At the PBE+D3(BJ) level, HfZrSe2Te2 (Pm, No. 6) (+1% axial strain in the [010] direction) shows a lattice parameter along the a axis of 6.351 Å, a b-axis length of 3.837 Å, a c of 6.565 Å, a crystal density of 7.088 g/cc, an average nearest-neighbor distance of 2.734 Å and a d_min(Zr–first shell) of 2.677 Å. At the DFT-PBE level, TiFe2Rh2Pt3 (Ibam, No. 72) shows a lattice parameter along the a axis of 5.444 Å, a b-axis length of 10.83 Å and a c of 7.834 Å. At the DFT-PBEsol level, La2Ru3Pt3B4 (P6/mmm, No. 191) shows a lattice parameter along the a axis of 5.693 Å, a c of 5.880 Å, a crystal density of 12.17 g/cc, an average nearest-neighbor distance of 2.298 Å, a d_min(La–first shell) of 2.839 Å and a maximum distance from La to its first-shell neighbors of 3.287 Å. According to DFT-PBEsol, Ga3AlAs3Sb (Cm) has a lattice parameter along the a axis of 13.55 Å, a b-axis length of 4.090 Å, a c of 7.078 Å, a crystal density of 5.011 g/cc, an average nearest-neighbor distance of 2.471 Å and an angle between the a and c axes of the conventional cell of 100.1 deg. According to DFT-PBE, ordered Sn0.5Ge0.5 (Cm, No. 8) has a lattice parameter along the a axis of 6.175 Å, a b-axis length of 5.617 Å, a c of 11.08 Å, a crystal density of 6.617 g/cc, an average nearest-neighbor distance of 2.770 Å and an angle between the a and c axes of the conventional cell of 90.39 deg. At the DFT-PBEsol level, V2SeS (Pmmn) shows a lattice parameter along the a axis of 3.209 Å, a b-axis length of 6.133 Å, a c of 5.724 Å, a crystal density of 6.277 g/cc, an average nearest-neighbor distance of 2.348 Å and a d_min(S–first shell) of 2.285 Å. At the DFT-PBEsol level, HfWTi2Si4 (Pm, No. 6) shows a lattice parameter along the a axis of 4.999 Å, a b-axis length of 3.707 Å, a c of 6.446 Å, a crystal density of 7.931 g/cc, an average nearest-neighbor distance of 2.487 Å and an angle between the a and c axes of the conventional cell of 91.20 deg. According to DFT-PBE, MnCoNi6 (Pmm2, No. 25) (+1.5% axial strain in the [001] direction) has a lattice parameter along the a axis of 4.064 Å, a b-axis length of 4.989 Å, a c of 4.428 Å, a crystal density of 8.619 g/cc, an average nearest-neighbor distance of 2.467 Å and a d_min(Ni–first shell) of 2.432 Å. At the DFT-PBEsol level, ordered Ta0.5Nb0.5P (Imm2, No. 44) shows a lattice parameter along the a axis of 3.309 Å, a b-axis length of 3.323 Å, a c of 11.30 Å, a crystal density of 8.975 g/cc and an average nearest-neighbor distance of 2.515 Å. At the PBE+D3(BJ) level, Cd2AsPTe6 (Cm, No. 8) (+0.75% axial strain in the [010] direction) shows a lattice parameter along the a axis of 6.995 Å, a b-axis length of 12.25 Å, a c of 7.481 Å, a crystal density of 5.950 g/cc, an average nearest-neighbor distance of 2.595 Å and a d_min(Te–first shell) of 2.453 Å. According to PBE+U, Zn2VP2O9 (I4cm, No. 108) has a lattice parameter along the a axis of 9.049 Å and a c of 9.212 Å. Measurements on it find a = 8.923, c = 9.039 Å (293 K, diffraction). At the DFT-PBE level, GaAlO3 (R-3, No. 148) shows a lattice parameter along the a axis of 4.932 Å, a c of 13.41 Å, a crystal density of 5.104 g/cc and an average nearest-neighbor distance of 1.899 Å. At the DFT-PBEsol level, ordered Ge1.5Si1.5N4 (R-3m, No. 166) shows a lattice parameter along the a axis of 5.633 Å, a c of 13.88 Å, a crystal density of 5.412 g/cc and an average nearest-neighbor distance of 1.884 Å. At the DFT-PBEsol level, Ti2Sn (P63/mmc, No. 194) (P = 2.5 GPa) shows a lattice parameter along the a axis of 4.661 Å, a c of 5.524 Å, a crystal density of 6.853 g/cc, an average nearest-neighbor distance of 2.715 Å, a d_min(Ti–first shell) of 2.691 Å and a maximum distance from Ti to its first-shell neighbors of 3.025 Å. Measurements on Ti2Sn (Ni2In type, P63/mmc) at ambient pressure find a = 4.653, c = 5.7 Å. According to r2SCAN+D3(BJ), α-AuO2F6 has a lattice parameter along the a axis of 4.722 Å, a b-axis length of 4.962 Å, a c of 5.072 Å, a crystal density of 5.055 g/cc, an average nearest-neighbor distance of 1.751 Å and a d_min(F–first shell) of 1.917 Å. Experimentally, AuO2F6 (P-1) has a = 4.933, b = 4.973, c = 5.006 Å (diffraction, on the paper's own axes). According to DFT-r2SCAN, ordered ZnSe0.2Te0.8 (Imm2, No. 44) has a lattice parameter along the a axis of 4.264 Å, a b-axis length of 21.32 Å, a c of 6.011 Å, a crystal density of 5.570 g/cc, an average nearest-neighbor distance of 2.573 Å and a d_min(Zn–first shell) of 2.471 Å.